compound; symmetry; case; method; remark; calculated band gap [eV]; lab value
Zr3TiN2; Amm2; -; revTPSS; -; 0.0; -
Ge5Si; I-4m2; -; DFT-PBE; doubtful: the gap is so narrow that the bands may be crossed or inverted; 0.1; -
CaCeZr2O7; Imma; biaxially strained by +3% in the (100) plane, cell otherwise fixed; DFT-PBE; -; 0.9; -
Ga8As5Sb3; Cm; ε_[001] = +1%, uniaxial; DFT-PBE; -; 0.0; -
HfNb2GeO8; Cm; -; HSE06@PBE; -; 2.7; -
Ga3AlO6; R3; -; HSE06@PBE; -; 4.7; Al0.5Ga1.5O3 (alloy, monoclinic beta, C2/m): band gap 5.15 eV (film, XPS energy loss onset)
CO2; P42/mnm; -; r2SCAN+D3(BJ)-ATM; -; 1.0; -
Mg2PdZn; P4/mmm; ε_[110] = -1%, uniaxial; DFT (LDA); -; 0.0; -
LaAgO2; R-3m; ε_[0001] = -1%, uniaxial; DFT-PBE; -; 3.0; -
Pb4HgSnS6; P-3m1; -; HSE06@PBE; -; 0.7; -
TiMoSe3Te; -; atomically thin sheet, at the lattice parameters of WMoSe3Te; WC; -; 0.0; -
WMo3Te8; Pmm2; -; HSEsol; -; 1.2; -